Simulation summary

Pb3SSeTe (space group P3m1)
functional: PBEsol
bulk modulus: 52 GPa

MoW2Si6 (space group C222), 10 GPa
functional: PBEsol
longest distance from W to its first shell of neighbours: 2.627 Å
change in volume: -3.907 %

Sc3GaN4 (space group P-6m2)
functional: revPBE
volume: 13.3 Å³/atom

BiOBr (space group Pnma)
functional: r²SCAN
lowest optical phonon at the zone centre (negative if imaginary): 32.44 cm⁻¹
mean electronic relative permittivity: 5.745
long-wavelength refractive index (mean over directions): 2.397
experiment: BiOBr (layered BiOBr, P4/nmm): refractive index 2.2 (nanostructure, at 1550 nm, in the basal plane, spectral ellipsometry)

InSc3N4 (space group Pm-3m), 10 GPa
functional: LDA
remark: doubtful: the gap is so narrow that the bands may be crossed or inverted
calculated band gap: 0.12 eV

WMoSe6 (space group Pmma), at 1 GPa
functional: LDA
calculated band gap: 0.00 eV

L12 PdAu3 (space group Pm-3m)
functional: MACE-MPA-0 (machine-learned potential)
formation energy: -0.08 eV/atom
experiment: PdAu3 (alloy, Fm-3m): formation enthalpy -32 kJ/mol (298 K, direct reaction calorimetry)

YLuTa2O8 (space group C2), -2.4% biaxial strain in the (001) plane
functional: r²SCAN
mean electron effective mass: 1.53 m_e

galena (PbS)
functional: PBEsol
density: 7.759 g/cm³
mean distance to the nearest neighbour: 2.947 Å
lattice constant a: 5.895 Å
mean distance from the Pb site to its 6 nearest neighbours: 2.947 Å
experiment: density 7.596 g/cm³ (300 K), a = 5.92 Å (galena)

AlGaBAs3 (space group P3m1)
functional: SevenNet-0 (machine-learned potential)
bulk modulus: 72 GPa

ZrSiC2 (space group P63mc)
functional: PBE
volume: 13.4 Å³/atom

rutile ZnF2 (space group P42/mnm), uniaxial [100] strain of +0.8%
functional: optB88-vdW
calculated smallest direct gap: 3.571 eV
experiment: unstrained ZnF2 (P42/mnm): band gap 7.0 eV

MoSe2, sheet, on the lattice of MoS2
functional: PBE
remark: without LO-TO splitting
highest zone-center phonon frequency: 348 cm-1

NaKF2 (space group R-3m)
functional: SevenNet-0+D3(BJ) (machine-learned potential)
remark: without LO-TO splitting
highest zone-center phonon frequency: 284 cm-1

Ta2N (space group I41/amd)
functional: PBE
volume: 13.2 Å³/atom

GeSiO4 (space group Cmmm), -1.5% (001) biaxial strain
functional: PET-OMat-S (machine-learned potential)
energy relative to the unstrained cell: 5.042 meV/atom
mean in-plane stress, positive in tension: -6.317 GPa

Mo2W2SSe7 (space group Pm), (001) in-plane biaxial strain of +4.5%, no out-of-plane cell relaxation
functional: r²SCAN+rVV10
calculated band gap: 0.47 eV

W4S3Se5 (space group P3m1), P3m1 ordered phase, 15% dissimilar pairs
functional: LDA
remark: doubtful: it includes the strain energy of another functional's geometry
energy relative to the P3m1 order with 30% unlike pairs: 2.064 meV/atom

ZnSiN2 (space group R3m)
functional: PBEsol
volume: 10.5 Å³/atom

wurtzite AlN (space group P63mc), +2% uniaxial strain along [11-20]
functional: LDA
volume: 10.3 Å³/atom
experiment: unstrained AlN (P63mc): volume 10.43 Å³/atom (diffraction)

NbBiBr (space group P3m1)
functional: r²SCAN+rVV10
density of states within about 0.2 eV of the Fermi level: 0.594 states/eV per atom
mean Fermi velocity: 4.190 10⁵ m/s

Ta3BaO6 (space group R3m)
functional: LDA
density of states within about 0.2 eV of the Fermi level: 0.311 states/eV per atom

Ta4GeC3 (space group P-43m)
functional: r²SCAN+rVV10
bulk modulus: 186 GPa

YLaMgO4 (space group I4mm)
functional: GW (G₀W₀@PBE)
calculated smallest direct gap: 4.425 eV

AlB2 (space group P6/mmm), -4.5% (0001) biaxial strain
functional: PBE
volume: 7.9 Å³/atom

Bi2Fe2CuAu (space group P-4m2)
functional: PBE
density of states within about 0.2 eV of the Fermi level: 0.898 states/eV per atom
spin polarisation near the Fermi level: -53.18 %
largest spin moment on one atom: 2.544 μB

Hg4SeTe2S (space group Aem2), -0.75% biaxial strain in the (001) plane
functional: PBEsol
longest distance from Te to its first shell of neighbours: 2.813 Å
strain normal to the (001) plane: 1.092 %

AlGa3O6 (space group R3)
functional: PBE
mean electron effective mass: 0.26 m_e

GaBiAu2O4 (space group P-3m1)
functional: MACE-MPA-0 (machine-learned potential)
remark: without LO-TO splitting
highest zone-center phonon frequency: 576 cm-1

ZnMg3O4 (space group Cmmm), uniaxial [100] strain of +0.5%
functional: HSE06@PBE
calculated smallest direct gap: 5.040 eV

Zn3EuCaGe6 (space group Cmcm)
functional: PBE+U
lattice constant a: 5.961 Å
lattice constant b: 25.32 Å
lattice constant c: 5.979 Å

CuDyCs2Cl6 (space group Fm-3m)
functional: LDA
density of states within about 0.2 eV of the Fermi level: 1.800 states/eV per atom
spin polarisation near the Fermi level: -99.91 %
largest spin moment on one atom: 4.726 μB